DFT-LDA predicts that tetragonal CsNa2O4Sb (space group I-42m) has a static dielectric constant κ of 6.6.
PET-OMAD-S (machine-learned potential) gives orthorhombic CSi (space group Pnnm) (at 3 GPa) an average lattice thermal conductivity at 300 K of 294.2 W m-1 K-1 and a mean κ_lat of the monoisotopic crystal at T = 300 K of 324.7 W m-1 K-1. In experiments on CSi (6H, P63mc) at ambient pressure, the thermal conductivity is 4.9 W/(cm K) (298 K).
DFT (PBEsol) predicts that monoclinic Ca2Nb2O7 (space group C2/m) has a Debye temperature (elastic) of 382.6 K.
HISS predicts that stannite-type Cu2HgSiTe4 has a computed direct band gap of 1.252 eV.
DFT (PBEsol) gives orthorhombic PtSr2Zn (space group Amm2) a volume per atom of 27.5 A^3/atom.
PBEsol+DMFT predicts that tetragonal NiPtTiZn (space group I-4m2) has a computed band gap E_g of 0.00 eV.
DFT (PBEsol) gives Bi2Sb4O8S (space group P-1) a volume per atom of 17.6 A^3/atom.
MS2 predicts that orthorhombic CSi3 (space group Cmcm) has a computed band gap E_g of 0.00 eV.
r2SCAN+SOC gives stannite Cu2ZnGeS4 (space group I-42m) a volume per atom of 18.5 A^3/atom.
DFT (PBEsol) gives HgZn7Te8 (space group P3m1) (remark: without LO-TO splitting) a highest optical phonon frequency at Γ of 200 cm^-1.
MS2 predicts that In4NSb3 (space group Amm2) has a computed band gap E_g of 0.00 eV.
SevenNet-0 (machine-learned potential) predicts that cubic I6K2LiY (space group Fm-3m) has a volume per atom of 42.4 A^3/atom.
rSCAN predicts that tetragonal Ge2Ti (space group I4/mmm) has a volume per atom of 16.0 A^3/atom. When Ge2Ti (Fddd) is measured, the volume is 15.97 Å³/atom (diffraction).
DFT (PBEsol) gives rhombohedral CdGe2O8Zn3 (space group R-3m) a m_h* (harmonic average over directions) of 1.271 m0, a G_VRH of 57.27 GPa, a VRH Young's modulus of 155.1 GPa, an elastic stiffness coefficient c11 of 263.2 GPa and an elastic stiffness coefficient c12 of 137.7 GPa.
r2SCAN meta-GGA gives trigonal AlO3Pb (space group P-31m) (under uniaxial strain of +1% in the [11-20] direction, other dimensions fixed) a computed band gap E_g of 0.46 eV.
r2SCAN-L predicts that wolframite-type NbO4Sc (biaxially strained by +2% in the (001) plane) has an elastic strain energy of 7.558 meV atom⁻¹ and an average in-plane normal stress (+ tensile, − compressive) of 5.494 GPa.
HSE06 hybrid DFT predicts that Ti3Al5 (space group Fmm2) has an electronic DOS in a window of about ±0.2 eV centered on the Fermi energy of 0.625 states/eV per atom.
HSE06 hybrid DFT gives tetragonal AgCl4In (space group I-4) (at 3 GPa) a computed direct band gap of 3.837 eV.
DFT (PBEsol) gives triclinic Bi2CsKO5 (space group P1) a formation energy per atom of -1.25 eV/atom.
DFT (PBEsol) predicts that trigonal Bi4Mg5Sr (space group P-3m1) has a G_VRH of 17.90 GPa, a VRH Young's modulus of 46.46 GPa, an elastic stiffness coefficient c11 of 64.81 GPa, an elastic stiffness coefficient c12 of 31.08 GPa, an elastic stiffness coefficient c13 of 22.00 GPa and an elastic stiffness coefficient c33 of 64.88 GPa.
r2SCAN meta-GGA gives hexagonal CdNa2P2Zn (space group P-6m2) a formation energy per atom of -0.43 eV/atom.
r2SCAN meta-GGA predicts that tetragonal RhTi4Zr (space group P4/mmm) has a formation energy per atom of -0.29 eV/atom.
r2SCAN+SOC predicts that MnRh2Al3 (space group P4/mmm) (+3% biaxial strain in the (110) plane) has an electronic DOS in a window of about ±0.2 eV centered on the Fermi energy of 0.309 states/eV per atom, a max. atomic spin moment m_s of 3.167 Bohr magnetons and a maximum on-site orbital magnetic moment (absolute value) of 0.002 Bohr magnetons.
rVV10 predicts that orthorhombic O2Sn (space group Ibam) (at 6 GPa) has a volume per atom of 13.4 A^3/atom. In the lab, O2Sn (P42/mnm) at ambient pressure shows a volume of 11.91 Å³/atom (diffraction).